At the r2SCAN meta-GGA level, rhombohedral NaTbO₂ (space group R-3m) shows a V/N of 14.0 Å³/atom.

At the r2SCAN meta-GGA level, monoclinic Mn₄AlSnGe (space group C2/m) shows a V/N of 16.5 Å³/atom.

According to r2SCAN meta-GGA, trigonal SrTiO (space group P-3m1) has a V/N of 17.6 Å³/atom.

At the rev-vdW-DF2 level, monoclinic LiTiSCl₃ (space group P2/m) shows a V/N of 20.6 Å³/atom.

According to r2SCAN+rVV10, monoclinic VSe₅ (space group C2) has a V/N of 24.6 Å³/atom.

At the r2SCAN+rVV10 level, monoclinic Sr₂ScO₃Cl (space group C2/m) shows a V/N of 16.6 Å³/atom.

At the r2SCAN meta-GGA level, hexagonal Mg₃BeFe₈O₁₆ (space group P6₃mc) shows a V/N of 10.3 Å³/atom.

According to r2SCAN meta-GGA, WMo2N3 (space group P4/mmm) has a V/N of 11.4 Å³/atom.

At the r2SCAN meta-GGA level, orthorhombic Mg₂MnWN₄ (space group Pmn2₁) shows a V/N of 12.9 Å³/atom.

At the r2SCAN meta-GGA level, tetragonal AcFeNiGe₂ (space group I-4m2) shows a V/N of 19.0 Å³/atom.

According to r2SCAN+rVV10, orthorhombic SiS₂ (space group Pmc2₁) (without spin polarization) has a V/N of 21.6 Å³/atom. When SiS2 (I-42d) is measured, the volume is 21.34 Å³/atom (diffraction).

At the r2SCAN meta-GGA level, tetragonal Sc₂W (space group P4/nmm) shows a V/N of 21.9 Å³/atom.

According to r2SCAN meta-GGA, TiMo6Se6S2 (space group R-3) has a V/N of 19.3 Å³/atom.

According to r2SCAN+rVV10, monoclinic PbNd₂Si₂Se₈ (space group Cc) has a V/N of 26.8 Å³/atom.

At the r2SCAN meta-GGA level, tetragonal Hf₂Mo₂N (space group P4/mmm) shows a V/N of 15.4 Å³/atom.

At the r2SCAN meta-GGA level, tetragonal AlSbSiO₆ (space group P4₂nm) shows a V/N of 9.3 Å³/atom.

At the HSE06 hybrid DFT level, monoclinic Al₄SiO₈ (space group P2₁/c) shows a V/N of 8.3 Å³/atom.

According to r2SCAN+rVV10, monoclinic Al₂Te₂S (space group P2₁/c) has a V/N of 28.8 Å³/atom.

According to r2SCAN meta-GGA, triclinic Ba₂SnMo₂O₁₀ (space group P-1) (without spin polarization) has a V/N of 17.3 Å³/atom.

According to r2SCAN+rVV10, triclinic Al₂GeSiTe₆ (space group P1) has a V/N of 32.8 Å³/atom.

According to r2SCAN meta-GGA, BaNiAlSi2 (space group P4/nmm) has a V/N of 20.3 Å³/atom.

At the r2SCAN meta-GGA level, orthorhombic CaCd₂Cl₆ (space group Pnnm) shows a V/N of 25.9 Å³/atom.

At the r2SCAN meta-GGA level, orthorhombic SrO₂ (space group Cmmm) shows a V/N of 15.2 Å³/atom. As measured, SrO2 (I4/mmm) has a volume of 13.76 Å³/atom (diffraction).

At the r2SCAN meta-GGA level, monoclinic Sr₃Nb₂As₄ (space group P2) shows a V/N of 27.2 Å³/atom.

At the r2SCAN meta-GGA level, orthorhombic Cs₂CuO₃ (space group Cmcm) shows a V/N of 22.2 Å³/atom.

According to r2SCAN+rVV10, monoclinic La₄Tc₃O₁₀(OH)₄ (space group C2) has a V/N of 11.9 Å³/atom.

At the r2SCAN meta-GGA level, orthorhombic BaPdSc₂O₆ (space group Pnma) shows a V/N of 13.4 Å³/atom.

At the r2SCAN+rVV10 level, hexagonal Mg₂Ti(CN₂)N₂ (space group P6₃/mmc) shows a V/N of 9.9 Å³/atom.

At the r2SCAN meta-GGA level, triclinic Mo₅Si₂ (space group P1) shows a V/N of 14.6 Å³/atom.

At the r2SCAN meta-GGA level, monoclinic Ni₂AlZr₂N₅ (space group Pc) shows a V/N of 10.9 Å³/atom.

At the r2SCAN meta-GGA level, Sr2AgF7 (space group P21) shows a V/N of 14.4 Å³/atom.

According to r2SCAN meta-GGA, InMoN2 (space group C2/m) has a V/N of 13.2 Å³/atom.